Computed values

crystal	symmetry	case	experiment	functional	remark	result
RbCu2I3	Cmcm	-	-	HSE06 with spin-orbit coupling	-	excess of the least direct gap over the band gap by HSE06 with spin-orbit coupling 0.00 eV; narrowing of HSE06's band gap by spin-orbit coupling 0.20 eV
CoSi4	I4/mmm	(112) surface, no spin	-	DFT (r2SCAN)	-	surface energy 1.28 J/m2
monoclinic Ba2 I6 V1	P2₁/c	(103̄) surface plane	-	r²SCAN+U+rVV10	-	surface energy 0.31 J/m2
orthorhombic Bi3 C2 Hf4 Tl1	Amm2	-	-	DFT (r2SCAN)	-	density 11.80 g/cm³; energy above competing phases 76 meV/atom; cohesive energy 5.50 eV/atom; states at Fermi level 0.38 per eV per atom
monoclinic B1 La2 N3	C2/m	-	-	DFT-PBEsol	-	net moment 0.00 μB/atom
tetragonal Hf3 N8 Y5	P4/mmm	(110) surface plane	-	DFT (r2SCAN)	-	surface energy 1.26 J/m2
tetragonal Ba2 Mg1 Nb4 O9	P4/mmm	-	-	DFT (r2SCAN)	-	density 6.17 g/cm³; energy above competing phases 187 meV/atom; cohesive energy 6.28 eV/atom; states at Fermi level 0.18 per eV per atom
SrO2	P2/c	(100) surface	-	r²SCAN+U+rVV10	-	surface energy 0.58 J/m2
tetragonal As4 Ho3 O16 Tl1	P4̄m2	-	-	G0W0 from r²SCAN	4f levels left out	calculated band gap by G0W0 4.63 eV
orthorhombic As2 Ga4 O9	Pbam	-	-	hybrid DFT (HSE06)	-	calculated band gap 4.93 eV
tetragonal La1 Ru1 Si1	P4/nmm	-	volume = 20.92 Å³/atom (diffraction)	r²SCAN+rVV10	-	volume 21.3 Å³/atom
orthorhombic Co1 Fe1 La2 O8 Sr2	Amm2	-	-	hybrid DFT (HSE06)	-	calculated band gap 3.81 eV